PBE run on trigonal PbGe7 in P3m1, trigonal, uniaxially strained by -1% along [0001] finished: mean strain normal to the load axis = 0.193 %
PBEsol run on orthorhombic GaB2N3 in Imm2, orthorhombic, -1.6% isotropic strain within the (001) plane finished: static k value = 9.1
MACE-MPA-0 (machine-learned potential) run on monoclinic Y2GeSiO7 in Cm, monoclinic finished: atomic volume = 14.0 Å³ per atom
SevenNet-0+D3(BJ) (machine-learned potential) run on monoclinic ZnIn2Se4 in C2, monoclinic finished: atomic volume = 26.8 Å³ per atom [measured: ZnIn2Se4 (I-4): volume 26.60 Å³/atom (diffraction)]
PBEsol+D3 run on hexagonal LiO in P-62m, hexagonal finished: atomic volume = 7.9 Å³ per atom [measured: LiO (P63/mmc): volume 8.37 Å³/atom (diffraction)]
PBEsol run on beta-Si3N4, +2.4% isotropic strain within the (0001) plane (remark: without LO-TO splitting) finished: top zone-centre optical mode = 997 cm^-1 [measured: unstrained Si3N4 (beta, P63/m): highest zone-centre phonon 1045 cm⁻¹ (ceramic, 300 K, micro-Raman)]
PBEsol run on natroxalate (NaCO2), uniaxially strained by +0.5% along [010] finished: atomic volume = 11.9 Å³ per atom [measured: unstrained NaCO2 (P21/c): volume 11.92 Å³/atom (295 K, diffraction)]
PBE run on 6H-SiC in P63mc, hexagonal, P63mc starting geometry finished: ΔE relative to Pmma = -772.8 meV/atom